Computed values

formula, space group, system, theory, remark, result, measured
KTl2Mn2F7, "I4/mmm, tetragonal", -, PBE+U, -, net magnetization 0.00 μ_B/atom, -
Nb2CrN3, "Immm, orthorhombic", -, LDA, -, net magnetization 0.40 μ_B/atom, -
TiO2, "P3121, trigonal", "+1% uniaxial strain along [11-20], other dimensions held", rigid-ion Morse (force field), -, ΔE vs. the undeformed cell 0.708 meV per atom; stress along the uniaxial loading direction (positive for tension) 1.191 GPa, -
Ba3ZrHf2O9, "P4/mmm, tetragonal", -, HSE06@PBE, -, calculated E_g (direct) 5.419 eV, -
CdMnSe2, R-3m, +1.5% uniaxial strain along [0001], PBE, -, electronic density of states near the Fermi level (within about 0.4 eV) 0.156 states/eV per atom; largest single-site spin moment (m_max) 4.253 μB; ΔE vs. the undeformed cell 1.188 meV per atom; stress along the uniaxial loading direction (positive for tension) 1.106 GPa, -
CsVBr3, P63/mmc, +3% biaxial strain in the (10-10) plane, r2SCAN, not the ground state; without LO-TO splitting, highest phonon wavenumber at q = 0 (without LO–TO splitting) 260 cm^-1, -
GeSi2O6, "C2, monoclinic", +2.4% uniaxial strain along [001], rigid-ion Morse (force field), -, V/N 14.0 Å^3/atom, -
PbSnS2, "P21/c, monoclinic", -, LDA, -, density 6.803 g/cm3; average distance from each atom to its closest neighbor 2.631 angstrom; lattice parameter a 5.823 angstrom; b 11.26 angstrom; cell length c 5.810 angstrom; angle β between the conventional lattice vectors a and c 91.25 °, "PbSnS2 (teallite, Pnma): density = 6.48 g/cm³ (from X-ray cell)"
ordered GeS0.375Se0.625, "P2/m, monoclinic", -, PBEsol, -, lattice parameter a 6.711 angstrom; b 3.869 angstrom; cell length c 12.85 angstrom; density 5.419 g/cm3; average distance from each atom to its closest neighbor 2.727 angstrom; angle β between the conventional lattice vectors a and c 100.1 °, -
BaSrO2, P4/mmm, at 3 GPa, rigid-ion Morse (force field), -, V/N 18.2 Å^3/atom, -
GeTe, -, sheet, PBE, -, calculated E_g 0.89 eV, -
GeSi2, Cm, +1% uniaxial strain along [010], PET-OMAD-S (machine-learned potential), -, V/N 20.9 Å^3/atom, -
CuBr, -, sheet, HSE06, -, calculated E_g (direct) 3.251 eV, -
ordered Hf0.5Zr0.5O2, "I41/a, tetragonal", +1% uniaxial strain along [001], optB88-vdW, -, hole effective mass (harmonic mean over directions) 1.262 mₑ, -
Sr3Fe2O5, "Immm, orthorhombic", -1% biaxial strain in the (001) plane, HSEsol, -, largest single-site spin moment (m_max) 3.336 μB, "Sr3Fe2O5 (Immm): ordered moment = 2.76 μB (for Fe, at 1.4 K, by neutron diffraction, on a powder)"
ScLaBiFeO6, R3, "+2.4% biaxial strain in the (0001) plane, other dimensions held", PBE, -, net magnetization 0.50 μ_B/atom, -